Calculated properties

Within PBEsol, Br2Cl4Rb2Ru (I4/mmm) is found to have an a-axis length of 7.124 Å, a c of 9.847 Å, a volumetric mass density of 3.812 g cm⁻³, a ⟨dNN⟩ of 2.622 Å and a Rb–neighbour distance averaged over the 12 closest atoms of 3.539 Å. Within r2SCAN, Ag12Au3In (P4/mmm) is found to have an a-axis length of 4.144 Å and a c of 16.37 Å. Si_In in B2CaInO6 (R-3) (site fraction 1/4) was studied in r2SCAN, where its a-axis length equals 4.839 Å, its c equals 16.30 Å, its average distance from the dopant site to its 6 nearest neighbors equals 1.817 Å and its volumetric strain based on volume per atom equals -4.503 %. Cd_Ag in AgS2 (Fmmm) (site fraction 1/10) was studied in r²SCAN+D3(BJ), where its a-axis length equals 3.709 Å, its unit-cell edge length b equals 10.51 Å, its c equals 12.76 Å, its average distance from the dopant site to its 4 nearest neighbors equals 2.625 Å and its volumetric strain based on volume per atom equals 0.555 %. Within PBEsol, Au3MoPd12 (P4/mmm) is found to have an a-axis length of 3.908 Å and a c of 15.70 Å. Fe_In (next to 4 Bi and 2 Te) in BiIn3Te2 (I4/mmm) (site fraction 1/15) was studied in r2SCAN, where its a-axis length equals 4.398 Å, its c equals 18.55 Å, its average distance from the dopant site to its 6 nearest neighbors equals 2.870 Å and its volumetric strain based on volume per atom equals -1.670 %. In the lab, As3RbZn4 (P4/mmm) shows a = 4.171, c = 10.355 Å (200 K, diffraction). As3RbZn4 (P4/mmm) was studied in r2SCAN, where its a-axis length equals 4.152 Å and its c equals 10.43 Å. Al substituting for In in ZrNi4In (F-43m) (1 in 4) was studied in r2SCAN, where its a-axis length equals 6.830 Å, its average distance from the dopant site to its 16 nearest neighbors equals 2.831 Å and its volumetric strain based on volume per atom equals -1.341 %. Sb_Ca in CaFH2Rb (P4/mmm) (site fraction 1/6) was studied in r2SCAN, where its a-axis length equals 4.408 Å, its c equals 4.634 Å, its average distance from the dopant site to its 6 nearest neighbors equals 2.459 Å and its volumetric strain based on volume per atom equals -0.300 %. Mn_V (site 1 of 3) in Rh4RuV3 (Amm2) (site fraction 1/12) was studied in r2SCAN (remark: doubtful: the cells may be in different spin or electronic states, so their differences needn't come from the stated change), where its a-axis length equals 4.281 Å, its unit-cell edge length b equals 5.404 Å, its c equals 9.340 Å, its average distance from the dopant site to its 12 nearest neighbors equals 2.685 Å and its volumetric strain based on volume per atom equals 0.589 %. Within HSE06, N_O (site 2 of 3) in AgInO8Se2 (C2/m) (site fraction 1/32) is found to have an a-axis length of 8.650 Å, a unit-cell edge length b of 5.598 Å, a c of 7.794 Å, a mean distance between the dopant and the closest atom of 1.701 Å and a volumetric strain based on volume per atom of 0.543 %. Within r2SCAN, CCoPdY2 (P4/mmm) is found to have an a-axis length of 4.966 Å and a c of 3.569 Å. Si_In (site 4 of 4) in In4N5Sc (Cm) (site fraction 1/12) was studied in r2SCAN, where its a-axis length equals 11.53 Å, its unit-cell edge length b equals 3.488 Å, its c equals 8.521 Å, its average distance from the dopant site to its 4 nearest neighbors equals 1.791 Å and its volumetric strain based on volume per atom equals -3.012 %. Ge2MnZr (P4/nmm) was studied in r2SCAN, where its a-axis length equals 3.753 Å, its c equals 9.536 Å, its volumetric mass density equals 7.206 g cm⁻³, its ⟨dNN⟩ equals 2.610 Å and its minimum interatomic distance equals 2.484 Å. Cu2Sb3 (R-3c) was studied in PBEsol, where its a-axis length equals 6.996 Å, its c equals 14.89 Å, its volumetric mass density equals 7.772 g cm⁻³, its ⟨dNN⟩ equals 2.573 Å and its minimum interatomic distance equals 2.528 Å. Within r2SCAN, Nb7Pt (R-3m) is found to have an a-axis length of 9.323 Å and a c of 11.19 Å. Ni substituting for Fe (site 3 of 4) in Fe4Co (P-3m1) (12.5% Ni) was studied in r2SCAN, where its a-axis length equals 2.510 Å, its c equals 21.43 Å and its volumetric strain based on volume per atom equals 18.43 %. Within r2SCAN, Ga substituting for Ti in Ti3Pt (Pm-3n) (1 in 24) is found to have an a-axis length of 5.018 Å, an average distance from the dopant site to its 14 nearest neighbors of 2.916 Å and a volumetric strain based on volume per atom of -0.305 %. Within PBEsol, Bi_S (next to 2 Cu) in CuGd2RbS4 (Cmcm) (site fraction 1/16) is found to have an a-axis length of 3.963 Å, a unit-cell edge length b of 13.89 Å, a c of 13.75 Å, an average distance from the dopant site to its 2 nearest neighbors of 2.657 Å and a volumetric strain based on volume per atom of 2.710 %. Se substituting for Te in ZnTe (P6422) (1 in 12) was studied in r2SCAN, where its a-axis length equals 4.276 Å, its c equals 9.662 Å, its average distance from the dopant site to its 4 nearest neighbors equals 2.549 Å and its volumetric strain based on volume per atom equals -1.755 %. Mg6NiO8 (Fm-3m) was studied in HSE06, where its a-axis length equals 8.320 Å, its volumetric mass density equals 3.834 g cm⁻³, its ⟨dNN⟩ equals 1.986 Å and its Mg–neighbour distance averaged over the 6 closest atoms equals 2.087 Å. Within r2SCAN, Co_Ni in NiSbSn (Pmn2_1) (site fraction 1/8) is found to have an a-axis length of 3.495 Å, a unit-cell edge length b of 5.438 Å, a c of 6.532 Å, an average distance from the dopant site to its 6 nearest neighbors of 2.535 Å and a volumetric strain based on volume per atom of -0.525 %. Within r2SCAN, Ni_Mo in scheelite-type CaMoO4 (I4_1/a) (site fraction 1/4) is found to have an a-axis length of 5.220 Å, a c of 11.47 Å, an average distance from the dopant site to its 4 nearest neighbors of 1.736 Å and a volumetric strain based on volume per atom of 0.067 %. Within r2SCAN, Sb substituting for Ge in SrMgIrGe2 (I-4m2) (1 in 10) is found to have an a-axis length of 4.264 Å, a c of 11.32 Å, an average distance from the dopant site to its 5 nearest neighbors of 2.763 Å and a volumetric strain based on volume per atom of 1.944 %. Within r2SCAN, GaO (P4_12_12) is found to have an a-axis length of 5.350 Å, a c of 8.961 Å, a volumetric mass density of 4.439 g cm⁻³, a ⟨dNN⟩ of 1.856 Å and a minimum interatomic distance of 1.856 Å. When CdGeAs2 (I-42d) is measured, a = 5.94 Å (chalcopyrite). Within HSE06, chalcopyrite CdGeAs2 (I-42d) is found to have an a-axis length of 5.985 Å and a c of 11.31 Å. Within r²SCAN+D3(BJ), As substituting for N (site 1 of 3) in N5S5Cl (C2/c) (1 in 20) is found to have an a-axis length of 8.082 Å, a unit-cell edge length b of 14.25 Å, a c of 7.155 Å, an average distance from the dopant site to its 2 nearest neighbors of 2.188 Å and a volumetric strain based on volume per atom of 1.922 %. Bi_Sn in Ba2Ir2SiSn (P4mm) (site fraction 1/4) was studied in PBEsol, where its a-axis length equals 4.227 Å, its c equals 9.575 Å, its average distance from the dopant site to its 4 nearest neighbors equals 2.716 Å and its volumetric strain based on volume per atom equals 7.674 %. Ga2Sc3Zn7 (C2/m) was studied in r2SCAN, where its a-axis length equals 9.066 Å, its unit-cell edge length b equals 5.236 Å and its c equals 8.817 Å. Within r2SCAN, Fe2Nb8PdSb4 (C2) is found to have an a-axis length of 11.62 Å, a unit-cell edge length b of 10.55 Å and a c of 4.918 Å. Within r2SCAN, MnMoO6Sc2 (R3) is found to have an a-axis length of 5.306 Å, a c of 14.25 Å, a volumetric mass density of 4.829 g cm⁻³, a ⟨dNN⟩ of 2.056 Å and a Sc–neighbour distance averaged over the 6 closest atoms of 2.134 Å. As measured, Fe13Ge3 (Pm-3m) has a = 5.763 Å. Within r2SCAN, Fe13Ge3 (Pm-3m) is found to have an a-axis length of 5.764 Å.